Formula	Symmetry	System	Method	Remark	Result	measured
Na$_3$BrI$_2$	P1	Cm chemical order, 56% hetero-pairs	PET-OMat-S (machine-learned potential)	-	energy relative to the Imm2 ordering 0.000 meV atom⁻¹	-
Sb$_4$Te$_3$	R$\bar{3}$m	uniaxial strain ∥ [11$\bar{2}$0]: -4.5%	r2SCAN+D4	-	volume per atom 32 Å3/atom	-
CoCu$_4$Al$_7$	Cmm2	at a pressure of 16 GPa	DFT-LDA	-	volume per atom 12 Å3/atom	-
CdCN$_2$	R$\bar{3}$m	-0.8% (0001) biaxial strain	DFT (r2SCAN)	-	strain-induced change in total energy 0.881 meV atom⁻¹; mean in-plane normal stress in the tension-positive convention -1.091 GPa	-
FePt$_9$Cu$_2$	P4/mmm	-	SOGGA	doubtful: it includes the strain energy of another functional's geometry	formation energy -0.1 eV atom⁻¹	-
Cd$_4$PbTe$_5$	R$\bar{3}$m	at a pressure of 4.5 GPa	MACE-MPA-0 (machine-learned potential)	-	volume per atom 28 Å3/atom	-
SrZnSn	P$\bar{6}$m2	-	hybrid DFT (HSE06)	-	volume per atom 29 Å3/atom	-
C8H8Br4	P21/c	+0.75% biaxial strain in the (001) plane	r2SCAN+D3(BJ)	doubtful	m$_e$* 2.43 m_e	-
PtPdAgIn	Pmmm	-	hybrid DFT (HSE06)	doubtful	⟨v$_F$⟩ 7.808 10⁵ m/s	-
Au$_5$In$_2$Sb$_2$	P$\bar{3}$m1	-	DFT (r2SCAN)	-	volume per atom 23 Å3/atom	-
Pd$_8$Sn$_2$Bi	C2/m	uniaxial strain ∥ [100]: +1.6%	BEEF-vdW	-	electronic density of states near the Fermi level (within about 0.4 eV) 0.447 states/eV per atom	-
Fe$_6$CoPt$_2$Mn	P4mm	-	SevenNet-0 (machine-learned potential)	-	elastic modulus C$_{44}$ 115.0 GPa; Poisson's ratio (Voigt–Reuss–Hill average) 0.312; longitudinal acoustic velocity (polycrystalline average) 4.560 km s⁻¹; S-wave velocity of the polycrystalline material 2.383 km s⁻¹; θ$_D$^el 343.2 K	-
Ta$_2$W$_3$TiC$_6$	P4mm	-	DFT (r2SCAN)	-	a-axis length 3.105 Å; cell parameter along the c axis 13.21 Å; mass density 13.47 g/cm^3; ⟨d$_{NN}$⟩ 2.171 Å	-
Nb3Co8Ag	P3m1	at 12 GPa	PBEsol+DMFT	-	largest lasting magnetic moment of any d shell in the paramagnetic regime 0.280 μB; largest instantaneous d-shell magnetic moment 1.745 μB; quasiparticle mass renormalization 1.453	-
AlPSe	P2$_1$/m	-	MS2	-	m$_e$* 0.36 m_e	-
C$_2$F$_6$Se	P2$_1$/m	at a pressure of 1.5 GPa	r2SCAN0	-	theoretical lowest direct bandgap 5.395 eV	-
MnO	R-3m	-2.4% biaxial strain in the (0001) plane	MACE-MPA-0 (machine-learned potential)	-	volume per atom 11 Å3/atom	unstrained MnO (Fm-3m): volume = 10.98 Å³/atom (diffraction)
AuCd$_4$	I4/mmm	-	DFT (r2SCAN)	doubtful: the cell is unstable against strain in DFT	elastic modulus C$_{11}$ 42.03 GPa; elastic modulus C$_{12}$ 82.61 GPa; elastic modulus C$_{13}$ 58.44 GPa; elastic modulus C$_{33}$ 71.27 GPa; elastic modulus C$_{44}$ -22.36 GPa	-
H$_5$NCl$_2$	Imm2	+1.8% shear deformation between [010] and [001]	r2SCAN+D3(BJ)	-	strain-induced change in total energy 0.045 meV atom⁻¹; τ$_{shear}$ 0.054 GPa	-
tetragonal perovskite SrZrO$_3$	-	at a pressure of 3 GPa	hybrid DFT (HSE06)	-	volume per atom 14 Å3/atom	SrZrO3 (Pnma) at ambient pressure: volume = 13.79 Å³/atom (diffraction)
anorpiment (As$_2$S$_3$)	P$\bar{1}$	at a pressure of 2 GPa	DFT (r2SCAN)	-	direction-averaged hole mass m$_h$ (harmonic mean) 1.154 m_e; median energy of optical transitions 5.163 eV	-
Pb3Hg2S2Te3	Cm	-	DFT (PBEsol)	-	a-axis length 14.96 Å; unit cell dimension b 4.305 Å; cell parameter along the c axis 10.32 Å; mass density 8.604 g/cm^3; ⟨d$_{NN}$⟩ 2.835 Å; interaxial angle β in the conventional cell 121.3 degrees	-
In$_3$AlP$_2$Sb$_2$	P$\bar{4}$m2	-	MACE-MPA-0 (machine-learned potential)	-	lowest zone-centre optic mode frequency (negative when imaginary) 38.88 1/cm	-
Ge$_3$Se$_4$	C2/m	+1.6% biaxial strain parallel to (010), zero out-of-plane strain	DFT (r2SCAN)	-	⟨d$_{NN}$⟩ 2.652 Å; shortest Se–neighbor distance in the first coordination shell 2.606 Å; longest center-to-vertex distance in the Se coordination polyhedron 2.854 Å	-
Sc$_2$FeTl$_4$Sn$_2$	I4/mmm	-	DFT (r2SCAN)	doubtful; without LO-TO splitting	highest optical phonon frequency at Γ 191 1/cm	-
Al$_4$CN$_2$Se	I$\bar{4}$2m	-	hybrid DFT (HSE06)	-	theoretical energy band gap 1.3 eV	-
Cu$_2$CoAl$_4$	P4/mmm	-	hybrid DFT (HSE06)	-	volume per atom 14 Å3/atom	-
InAl$_5$NAs$_5$	Pmm2	-	DFT (PBEsol)	-	direction-averaged hole mass m$_h$ (harmonic mean) 0.254 m_e; G$_{VRH}$ 40.06 GPa; Young's modulus (Voigt–Reuss–Hill average) 102.9 GPa; Poisson's ratio (Voigt–Reuss–Hill average) 0.285; Vickers hardness H$_V$ from an empirical formula 6.048 GPa	-
Ba$_3$NaMg$_4$	P4/mmm	-	DFT (r2SCAN)	-	volume per atom 39 Å3/atom	-
CaSbAsO$_6$	P312	-	MACE-MPA-0 (machine-learned potential)	-	G$_{VRH}$ 56.80 GPa; Young's modulus (Voigt–Reuss–Hill average) 145.2 GPa; elastic modulus C$_{11}$ 255.9 GPa; elastic modulus C$_{12}$ 111.7 GPa; elastic modulus C$_{13}$ 48.66 GPa; elastic modulus C$_{33}$ 131.2 GPa	-
Sr4Sn3Si	Pmm2	-	PET-MAD-S 1.6 (machine-learned potential)	-	volume per atom 33 Å3/atom	-
ZrRuFeAl	F-43m	-	MACE-MPA-0 (machine-learned potential)	-	lowest zone-centre optic mode frequency (negative when imaginary) 180.7 1/cm	-